{"formula": "Mo2RuRh3Si2", "sg": "I4mm", "xc": "MACE-MPA-0 (machine-learned potential)", "cell volume per atom [Å³ per atom]": 13.7}
{"formula": "AuSn2", "sg": "Pnnm, no. 58", "case": "biaxially strained by +3% in the (010) plane", "xc": "PBEsol", "cell volume per atom [Å³ per atom]": 25.3, "experiment": "unstrained AuSn2 (Pbca): volume = 23.72 Å³/atom (diffraction)"}
{"formula": "Ta5W3N8", "sg": "C2/m, no. 12", "xc": "r²SCAN", "cell volume per atom [Å³ per atom]": 10.5}
{"formula": "Cd2Ge2P3Sb", "sg": "C2, no. 5", "xc": "PBEsol", "cell volume per atom [Å³ per atom]": 24.1}
{"formula": "MgAu6In", "sg": "P-6m2, no. 187", "xc": "PET-OMAD-S (machine-learned potential)", "cell volume per atom [Å³ per atom]": 17.3}
{"formula": "anti-K2NiF4-type Ca4Sb2O", "xc": "r²SCAN", "cell volume per atom [Å³ per atom]": 25.7, "experiment": "volume = 25.53 Å³/atom (diffraction)"}
{"formula": "Hg2BC2", "sg": "I4/mmm, no. 139", "xc": "PBEsol", "cell volume per atom [Å³ per atom]": 13.5}
{"formula": "Sn2PtS3Se3", "sg": "P3m1, no. 156", "case": "[0001] axis strained uniaxially by +1.2%", "xc": "HSE06+D3(BJ)", "cell volume per atom [Å³ per atom]": 21.7}
{"formula": "V5Ru", "sg": "Cmmm, no. 65", "xc": "SG4", "cell volume per atom [Å³ per atom]": 12.9}
{"formula": "Ca2ZnCdSi2", "sg": "C2/m, no. 12", "xc": "r²SCAN", "cell volume per atom [Å³ per atom]": 22.3}
{"formula": "SrNiSiGe2", "sg": "Fmm2, no. 42", "xc": "HSE06", "cell volume per atom [Å³ per atom]": 18.2}
{"formula": "KC", "sg": "Immm, no. 71", "xc": "PBEsol", "cell volume per atom [Å³ per atom]": 25.3, "experiment": "KC (C2/m): volume = 32.07 Å³/atom (diffraction)"}
{"formula": "Ru2Pt3", "sg": "R-3m", "case": "+2.4% biaxial strain in the (0001) plane", "xc": "r²SCAN", "cell volume per atom [Å³ per atom]": 15.0}
{"formula": "Rh3Al", "sg": "I4/mmm, no. 139", "xc": "r²SCAN", "cell volume per atom [Å³ per atom]": 13.7}
{"formula": "Sr2Al2O5", "sg": "C2/m", "xc": "PBEsol", "cell volume per atom [Å³ per atom]": 12.7}
{"formula": "LaLuTa2O8", "sg": "C2, no. 5", "xc": "r²SCAN+rVV10", "cell volume per atom [Å³ per atom]": 12.7}
{"formula": "HfVSi2O7", "sg": "C2, no. 5", "case": "at 1.5 gigapascals", "xc": "r²SCAN", "cell volume per atom [Å³ per atom]": 11.5}
{"formula": "Li3AgCl4", "sg": "I-42m", "xc": "r²SCAN", "cell volume per atom [Å³ per atom]": 21.8}
{"formula": "CaZrN2", "sg": "R-3m, no. 166", "case": "at 12 gigapascals", "xc": "r²SCAN", "cell volume per atom [Å³ per atom]": 12.6}
{"formula": "B2PAs", "sg": "P-4m2, no. 115", "xc": "HSE06", "cell volume per atom [Å³ per atom]": 12.5}
{"formula": "trifluoroarsine", "sg": "Cmcm, no. 63", "xc": "rVV10", "remark": "doubtful: it relaxed to a cell whose proportions differ from the given one's by over 8%", "cell volume per atom [Å³ per atom]": 13.7}
{"formula": "SrLa2S2H4", "sg": "I4/mmm, no. 139", "xc": "HSE06", "cell volume per atom [Å³ per atom]": 17.5}
{"formula": "PtAgCu6", "sg": "P4/mmm, no. 123", "xc": "r²SCAN", "cell volume per atom [Å³ per atom]": 12.7}
{"formula": "InAl3N2As2", "sg": "P3m1, no. 156", "case": "at 10 gigapascals", "xc": "HSE06", "cell volume per atom [Å³ per atom]": 16.1}